First-principles data

* Na2BaTeCl2 (space group P-3m1): vdW-DF-cx volume per atom 31.7 Å3/atom
* brannerite-type magnesium metavanadate (space group C2/m, monoclinic): r2SCAN+rVV10 volume per atom 10.9 Å3/atom [lab value: volume 11.28 Å³/atom (diffraction)]
* NbTeCl (space group R3m, rhombohedral): r2SCAN+rVV10 volume per atom 23.7 Å3/atom
* KSb₂ (space group C2/m, monoclinic): r2SCAN+rVV10 volume per atom 37.6 Å3/atom
* WN₂H (space group R3m, rhombohedral): r²SCAN volume per atom 9.8 Å3/atom
* Th2Ru (space group I4/mcm): GGA-PBEsol volume per atom 24.4 Å3/atom
* K₂GeBr₆ (space group Fm-3m, cubic): r²SCAN volume per atom 31.4 Å3/atom
* Ho₂Sb₃Te (space group P4mm, tetragonal): r2SCAN+rVV10 volume per atom 27.3 Å3/atom
* YBiCI₂ (space group P3m1, trigonal): r2SCAN+D4 volume per atom 27.9 Å3/atom
* Pd₂GaSb (space group Pmn2₁, orthorhombic): r²SCAN volume per atom 18.7 Å3/atom
* LaCu₂Si₂ (space group I4/mmm, tetragonal): r²SCAN volume per atom 17.2 Å3/atom
* Ba₃UO₆ (space group P2₁/c, monoclinic): r²SCAN volume per atom 18.5 Å3/atom
* NaTlO₂ (space group R-3m, rhombohedral): HSE volume per atom 13.4 Å3/atom
* RbAc₂CuTeSe₃ (space group Cmcm, orthorhombic): r²SCAN volume per atom 33.8 Å3/atom
* CsPb₂S₂F (space group Imm2, orthorhombic): r²SCAN volume per atom 27.9 Å3/atom
* tetragonal scheelite bismuth orthovanadate (space group I4₁/a, tetragonal): r²SCAN volume per atom 12.7 Å3/atom [lab value: BiVO4 (Pbcn): volume 13.46 Å³/atom (diffraction)]